First-principles data

When PbTi2SnO6 (P4/mmm) (at 1.5 GPa) is calculated with r2SCAN meta-GGA, the hole mass (harmonic mean over directions) is 0.423 m_e.
When ScAl3C3 (P63/mmc) (+1.5% biaxial strain in the (0001) plane) is calculated with MS2, the theoretical band gap is 0.16 eV.
Experimentally, unstrained AuBr (I41/amd) has a = 6.94, c = 9.252 Å (diffraction). Experimentally, unstrained AuBr (phase not stated) has a density of 7.9 g/cm³. When I-AuBr (I41/amd) (+1.5% biaxial strain in the (001) plane) is calculated with PBE+D3(BJ), the lattice constant a is 7.126 Å, the density is 8.011 g/cm³ and the strain normal to the (001) plane is -1.074 %.
Measurements on TiSi2 (Fddd) find a band gap of 0 eV (a metal, no gap). When TiSi2 (Fm-3m) is calculated with r2SCAN meta-GGA, the theoretical band gap is 0.00 eV.